double perovskite lanthanum magnesium titanate, based on the r2SCAN crystal structure; an optimally tuned hybrid with spin-orbit coupling; computed minimum direct energy gap 5.43 eV
Ag₈GeS₆ in Pna2₁, No. 33; PBEsol (remark: it relaxed far from the starting structure); atomic volume 19.1 Å³/atom; vs measured: volume = 19.99 Å³/atom (diffraction)
portlandite (calcium hydroxide); rVV10, Reuss's bound, as under hydrostatic pressure; bulk modulus 38 GPa; vs measured: bulk modulus = 39.6 GPa (trigonal portlandite (brucite group), single crystal, Brillouin spectroscopy)
Li₂In₂SiSe₆ in Cc, No. 9; revPBE; unit cell dimension a 13.044 angstrom; cell length b 7.683 angstrom; c-axis lattice parameter 12.988 angstrom; angle between the a and c axes 109.49 °; vs measured: a = 12.621, b = 7.379, c = 12.58 Å (single crystal, 296 K, single-crystal diffraction, on the paper's own axes)
zinc-blende GaAs in F-43m; vdW-DF3-opt2; elastic constant C33 102 GPa; elastic constant C44 52.9 GPa; elastic constant C66 52.9 GPa; vs measured: C44 = 59.5 GPa (298 K)
PdCrO₂ in R3̄m, No. 166; r2SCAN+U (remark: in its own antiferromagnetic order); total magnetic moment per atom 0.00 μB per atom
beta-germanium nitride; LDA; atomic volume 12.1 Å³/atom
Pb₃Bi(PO₄)₃ in Cc, No. 9; r2SCANh; formation energy per atom -2.08 eV atom⁻¹
uranium dioxide in Fm3̄m, No. 225; BEEF-vdW; total magnetic moment per atom 0.67 μB per atom
GdRh2 in Fd-3m; r2SCANh; atomic volume 17.6 Å³/atom
Cs₂Hg₆S₇ in P4₂nm, No. 102; r2SCAN+D3; formation energy per atom -0.54 eV atom⁻¹
V2AlC MAX phase in P63/mmc; optB86b-vdW (remark: the same as without the splitting, since it is a metal in optB86b-vdW); highest Γ phonon frequency (with NAC) 706 cm^-1